First-principles data

At the PBE+D3(BJ) level, Sn2PtSe6 [P-3m1] (at 4.5 GPa) shows a cell volume per atom of 21.5 Å³ per atom.
At the PW91 level, ordered NiGe0.25Si0.75 [Pm] shows a cell volume per atom of 12.7 Å³ per atom.
At the MS2 level, NaLaTi2O6 [I-42m] (+1.2% biaxial strain in the (001) plane) shows a cell volume per atom of 11.7 Å³ per atom.
Experimentally, InN (P63mc) has a volume of 15.39 Å³/atom (diffraction). According to PET-OMAD-S (machine-learned potential), wurtzite InN [P63mc] has a cell volume per atom of 15.5 Å³ per atom.
At the DFT (r2SCAN) level, CdZnSn4O10 [Amm2] (+2% biaxial strain in the (010) plane) shows a cell volume per atom of 13.9 Å³ per atom.
According to PET-OMat-S+D3(BJ) (machine-learned potential), AgAuS [Cmcm] has a cell volume per atom of 19.7 Å³ per atom.
In the lab, unstrained ZnS (F-43m) shows a volume of 19.78 Å³/atom (diffraction). At the PET-OMAD-S (machine-learned potential) level, zinc blende ZnS [F-43m] (-1% biaxial strain in the (001) plane) shows a cell volume per atom of 19.1 Å³ per atom.
At the DFT (r2SCAN) level, ordered Hf1.5Zr0.5N [Amm2] (at 15 GPa) shows a cell volume per atom of 14.5 Å³ per atom.
According to DFT (PBEsol), ZrTiWSi6 [P2] has a cell volume per atom of 14.4 Å³ per atom.
According to WC, ordered In0.5Ga0.5Te [I222] (-1% biaxial strain in the (100) plane) has a cell volume per atom of 28.9 Å³ per atom.
At the DFT (PBE) level, MnFePtPd9 [P3m1] shows a cell volume per atom of 15.1 Å³ per atom.
According to DFT (PBE), BaTiGe [P4/nmm] (+1.6% biaxial strain in the (001) plane) has a cell volume per atom of 32.9 Å³ per atom.
At the r2SCAN+rVV10 level, Al8Te2Se3S3 [P3m1] shows a cell volume per atom of 25.2 Å³ per atom.
According to DFT (PBEsol), Y2SiGeO7 [Cm] (-3% uniaxial strain along [010]) has a cell volume per atom of 13.3 Å³ per atom.
As measured, Ni (Fm-3m) has a volume of 10.94 Å³/atom (diffraction). At the PW91 level, Ni [Fm-3m] shows a cell volume per atom of 10.9 Å³ per atom.
According to PBE+U, pyrochlore Tl2Mn2O7 has a cell volume per atom of 11.6 Å³ per atom.
At the DFT (PBE) level, ScBa2Ag3O7 [Pmmm] (at 8 GPa) shows a cell volume per atom of 14.4 Å³ per atom.
According to DFT (PBE), Li4Ti2SiGeO10 [P-4m2] has a cell volume per atom of 10.8 Å³ per atom.
As measured, CrF2 (P21/c) has a volume of 12.96 Å³/atom (diffraction). According to PBE+D3(BJ), CrF2 [P21/c] has a cell volume per atom of 13.2 Å³ per atom.
According to DFT (PBE), CoNiSi4 [R-3m] has a cell volume per atom of 13.0 Å³ per atom.
At the PBEsol+D3(BJ) level, ordered AlAs0.5Sb0.5 [R3m] (+1% biaxial strain in the (11-20) plane) shows a cell volume per atom of 26.0 Å³ per atom.
According to PET-OMAD-S+D3(BJ) (machine-learned potential), GeSi2N4 [Pm] (-1% uniaxial strain along [001]) has a cell volume per atom of 10.9 Å³ per atom.
According to DFT (PBEsol), ordered GeS0.5Te0.5 [Cm] (+1.2% uniaxial strain along [100]) has a cell volume per atom of 22.8 Å³ per atom.
According to PBE+D3(BJ), Sn2S3Se [P3m1] (at 1.5 GPa) has a cell volume per atom of 21.6 Å³ per atom.